First-principles data

1. NaSbSe2 (R-3m): HSE12s theoretical smallest direct gap 1.442 eV [experiment: NaSbSe2 (Fm-3m): band gap = 1.3 eV (298 K, approximate)]
2. Ga2AlP2As (Imm2): DD-RSH-CAM theoretical smallest direct gap 2.471 eV
3. Al6PAs5 (C222), +1.5% biaxial strain in the (001) plane, other dimensions held: LDA theoretical smallest direct gap 1.348 eV
4. MgO2 (Pa-3): M08-HX theoretical smallest direct gap 9.847 eV [experiment: MgO2 (Pa-3): optical gap = 4.41 eV (nanostructure, UV-Vis absorption)]
5. YAsO3 (R3m): DD-PBE0 theoretical smallest direct gap 6.812 eV
6. MgCdZnO3 (P3m1), under uniaxial strain of +1.5% in the [1-100] direction: LDA+U theoretical smallest direct gap 0.574 eV
7. FePTe (P21/c): evGW@r²SCAN theoretical smallest direct gap 1.322 eV
8. BSiAsN4 (R3): TM theoretical smallest direct gap 4.113 eV
9. RbTlPb2Cl6 (R3): WC theoretical smallest direct gap 2.813 eV
10. Sn2GeS3Se3 (P3m1): DD-r²SCANH theoretical smallest direct gap 1.502 eV
11. MgCdSSe (P3m1), pressure: 2 GPa: TPSSh theoretical smallest direct gap 2.313 eV
12. Li2CdZnP2 (R3m): HSE06 theoretical smallest direct gap 1.839 eV
13. Pb2ZnSn3S6 (C2/m), constrained to the Pb2CdSn3S6 lattice: PBEsol theoretical smallest direct gap 0.496 eV
14. LiAlS2 (P63/mmc): HSE06 theoretical smallest direct gap 3.331 eV
15. zinc-blende CdTe (F-43m), +1% uniaxial strain along [111], other dimensions held: LDA theoretical smallest direct gap 0.359 eV [experiment: unstrained CdTe (cubic, F-43m): band gap = 1.44 eV (direct)]
16. TeSeO6 (R-3): GW (G₀W₀@HSE06) theoretical smallest direct gap 3.350 eV
17. KTaF6 (R-3m), on the lattice of TlTaF6: CAM-B3LYP+SOC theoretical smallest direct gap 11.81 eV
18. 3R-MoSe2 (R3m), under uniaxial strain of +1% in the [1-100] direction: DD-RSH-CAM theoretical smallest direct gap 1.970 eV [experiment: unstrained MoSe2 (P63/mmc): smallest direct gap = 1.47 eV (single crystal, optical absorption)]
19. Mg2BeS3 (Cc), strained +3% in shear between [010] and [001]: r²SCAN+D3(BJ) theoretical smallest direct gap 4.046 eV
20. NaLiBe2Sb2 (P-3m1): TASK theoretical smallest direct gap 2.412 eV
21. CsAuMgTe2 (Cmme), biaxial ε_∥ = -3%, (010) plane: HSE06 theoretical smallest direct gap 3.010 eV, energy relative to the unstrained cell 5.651 meV/atom, mean in-plane stress, positive in tension -0.850 GPa
22. K2Cu2SSe (Amm2): HSE06 theoretical smallest direct gap 2.668 eV
23. Pb2Sn2SeTe3 (R3m), biaxial ε_∥ = +1%, (0001) plane: HSE06 (remark: doubtful: the cells may differ in a second way, such as a distortion that only some of them made, so their differences needn't come from the stated change) theoretical smallest direct gap 0.594 eV
24. SrGa2P2 (P63/mmc): evGW@r²SCAN theoretical smallest direct gap 1.410 eV
25. Pt4S3Se3Te2 (P3m1), constrained to the Hf4S3Se3Te2 lattice: HSE06 (remark: doubtful: the gap is so narrow that the bands may be crossed or inverted) theoretical smallest direct gap 0.977 eV
26. GaAl6P4As3 (R3m), biaxial ε_∥ = -2%, (11-20) plane: PBEsol theoretical smallest direct gap 1.436 eV
27. cyclohexaselenium (Se), pressure: 6 GPa: vdW-DF3-opt2 theoretical smallest direct gap 0.623 eV [experiment: Se (P3221) at ambient pressure: smallest direct gap = 1.95 eV (at an unstated temperature)]
28. Mg4SeTe3 (R3m): PBEsol theoretical smallest direct gap 1.888 eV
29. AuCuAl2Se4 (I-4), strained +3.38% in shear between [100] and [001]: HSE06 theoretical smallest direct gap 1.753 eV, energy relative to the unstrained cell 2.527 meV/atom, shear stress 1.052 GPa
30. Mg2ZnC3N6 (C2/m), pressure: 16 GPa: HSE06 theoretical smallest direct gap 4.924 eV
31. Ba2CuO2F (R-3m), biaxial ε_∥ = -1%, (0001) plane: TASK theoretical smallest direct gap 3.248 eV
32. Ba3Mg2Cu2P4 (P-3m1): HSE06 theoretical smallest direct gap 1.408 eV